CaMnO3 (Pnma) / HSE / E_form -2.29 eV per atom; vs experimental value: formation enthalpy -1238 kJ/mol (powder)
SnFe2AgSe6 (No. 2) / GGA-PBEsol / E_form -0.30 eV per atom
Hf3CsTe3 (No. 176) / r2SCAN+rVV10 / E_form -0.74 eV per atom
Ti3LiCN3 (No. 221) / r²SCAN / E_form -1.38 eV per atom
Mn5Si2 (No. 92) / r²SCAN / E_form -0.24 eV per atom
AuAgTa (No. 129) / r²SCAN / E_form 0.01 eV per atom
Nb3Zr2Hf3N8 (No. 67) / r²SCAN / E_form -1.63 eV per atom
PtGe11O24 (No. 15) / r2SCANh / E_form -1.69 eV per atom
Ca3TeO6 (No. 146) / r²SCAN / E_form -2.61 eV per atom
Mg2RuCl6 (C2/m) / r2SCAN+rVV10 / E_form -1.69 eV per atom
Hf5Ce2N9 (No. 12) / r²SCAN / E_form -1.89 eV per atom
Ta4TlSb11O32 (No. 1) / r²SCAN / E_form -1.91 eV per atom
Pd4Te (P-421c) / LDA / E_form -0.17 eV per atom
HfGe4O10 (No. 60) / r²SCAN / E_form -2.17 eV per atom
AlInO3 (No. 62) / HSE / E_form -2.38 eV per atom
CrCuO4 (No. 2) / r2SCAN+U+rVV10 / E_form -1.31 eV per atom